Simulation summary

We ran r²SCAN on Co1 La1 Si2 (space group Cmcm, #63) and found that its V/N is 17.9 A^3/atom.
When Tl2Ru2O7 (space group Fd-3m) is calculated with r²SCAN, the V/N is 12.1 A^3/atom.
When Ge1 O3 Pb1 (space group R-3, #148) is calculated with r2SCAN+rVV10, the V/N is 15.0 A^3/atom. In experiments on Ge1 O3 Pb1 (P2/c), the volume is 15.95 Å³/atom (diffraction).
When Ga1 N1 O2 Zn2 (space group Cmc21, #36) is calculated with r²SCAN, the V/N is 11.8 A^3/atom.
When ilmenite-type MgGeO3 (space group R-3) is calculated with HSE06+D3, the V/N is 9.4 A^3/atom. In the lab, it shows a volume of 9.67 Å³/atom (diffraction).
When Mn4 O9 Ta2 (space group P-3c1, #165) is calculated with r²SCAN, the V/N is 11.6 A^3/atom.
We ran HSE06 on Cd1 Cu2 Se3 Si1 Te1 (space group Cm, #8) and found that its V/N is 24.1 A^3/atom.
When Ag2CuAsS4 (space group Pc) is calculated with r2SCAN+rVV10, the V/N is 20.7 A^3/atom.
We ran HSE06+D3 on Ca2ZnAsN (space group P21/m) and found that its V/N is 18.6 A^3/atom.
We ran r²SCAN on rhombohedral Th2Fe7 (space group R-3m) and found that its V/N is 16.0 A^3/atom. Experiment gives Th2Fe7 (P63/mmc) a volume of 16.08 Å³/atom (diffraction).
When RhP3 (space group Im-3) is calculated with r²SCAN, the V/N is 16.2 A^3/atom.
When Cu2HgSiSeS3 (space group Cm) is calculated with r2SCANh, the V/N is 20.0 A^3/atom.
We ran r²SCAN on Li1 Lu1 Se2 (space group R-3m, #166) and found that its V/N is 22.2 A^3/atom.
When Ag1 Ga1 Mg1 Te3 (space group Cc, #9) is calculated with HSE06, the V/N is 31.9 A^3/atom.
When LaYO2(O2) (space group P21/m) is calculated with r2SCAN0, the V/N is 16.2 A^3/atom.
We ran r²SCAN on Fe3 Si1 Zr2 (space group P63/mmc, #194) and found that its V/N is 14.6 A^3/atom.
When Ba5 In4 S7 Te4 (space group Imm2, #44) is calculated with r2SCAN+rVV10, the V/N is 31.6 A^3/atom. As measured, it has a volume of 31.43 Å³/atom (293 K, diffraction).
We ran r2SCANh on Al1 O6 Sb3 (space group Cmc21, #36) and found that its V/N is 15.7 A^3/atom.
We ran r²SCAN on Be1 Ca2 N2 (space group P21/c, #14) and found that its V/N is 13.1 A^3/atom.
When F4 Pb1 Pd1 (space group I4/mcm, #140) is calculated with PBE0, the V/N is 15.9 A^3/atom.
We ran r²SCAN on Zr2SiSb3 (space group P21/m) and found that its V/N is 22.5 A^3/atom.
We ran r²SCAN on Ag5 Al2 Mg1 (space group I4/mmm, #139) and found that its V/N is 16.8 A^3/atom.
When KSr2BiO5 (space group Immm) is calculated with r²SCAN, the V/N is 17.0 A^3/atom.
We ran r²SCAN on Hf1 O1 Ti2 (space group Cmmm, #65) and found that its V/N is 14.5 A^3/atom.